Simulation summary

At the PBEsol level, Y2ScGaC [P4/mmm] shows an electronic DOS in a window of about ±0.4 eV centered on the Fermi energy of 0.409 states/eV per atom.

At the HSE06+D3(BJ) level, NbMoSe4 [R3m] (1 + 1 superlattice) shows a theoretical VBM–CBM gap of 0.00 eV.

According to optPBE-vdW, L12 Pt3Ga (remark: doubtful: it includes the strain energy of another functional's geometry) has a formation energy per atom of -0.39 eV per atom. Measurements on Pt3Ga (Pm-3m) find a formation enthalpy of -165 kJ/mol (powder, direct synthesis calorimetry at 1373 K).

At the PBEsol+DMFT level, Ti2Cu3 [I4/mmm] shows a largest screened d-shell local moment in the paramagnetic phase of 0.379 Bohr magnetons, a largest instantaneous d-shell moment m_inst of 1.700 Bohr magnetons and a quasiparticle mass renormalization of 1.358.

According to PBEsol, CsSrSb [P4/nmm] (remark: doubtful) has a directionally averaged hole effective mass (harmonic mean) of 0.946 m_e.

According to PBEsol, ordered Mg0.5Cd0.5Te [P4/mmm] has a formation energy per atom of -0.53 eV per atom.

According to PBEsol, USTe [P4/nmm] has a V/N of 23.4 Å^3/atom.

According to PBEsol, Fe2CuCo2NiCdGa [Pmm2] (3 + 3 superlattice) has an average distance from Cd to its 12 nearest neighbors of 2.627 Å.

At the PBEsol level, indium niobate (InNbO4) [P21212] shows a V/N of 12.1 Å^3/atom. In the lab, InNbO4 (P2/c) shows a volume of 11.96 Å³/atom (diffraction).

At the PET-OMAD-S (machine-learned potential) level, CaLaTeSe [P4mm] (superlattice with a 4 + 4 repeat) shows a formation energy per atom of -1.70 eV per atom.

According to PBEsol, ordered KZn0.5Cd0.5F3 [P4/mmm] (superlattice with a 1 + 1 repeat) has a V/N of 15.2 Å^3/atom.

According to WC, Ta3Te [Pm-3n] (remark: doubtful: it includes the strain energy of another functional's geometry) has a formation energy per atom of 0.02 eV per atom.

At the LDA level, NaLiTiCrSe4 [P2/m] (superlattice with a 1 + 1 repeat) shows an electronic DOS in a window of about ±0.4 eV centered on the Fermi energy of 0.512 states/eV per atom, a spin polarization near the Fermi level of 46.99 % and a largest single-site spin moment (m_max) of 3.017 Bohr magnetons.

At the PBEsol level, KEuO2 [R-3m] shows an electronic DOS in a window of about ±0.4 eV centered on the Fermi energy of 1.071 states/eV per atom, a spin polarization near the Fermi level of 100 % and a largest single-site spin moment (m_max) of 6.049 Bohr magnetons.

At the PBEsol+SOC level, MnSnNi6 [P4/mmm] (superlattice with a 1 + 1 repeat) shows a net magnetization of 0.57 μB/atom.

According to HSEsol, molybdenum phosphide (MoP) [P63/mmc] has an electronic DOS in a window of about ±0.4 eV centered on the Fermi energy of 0.313 states/eV per atom.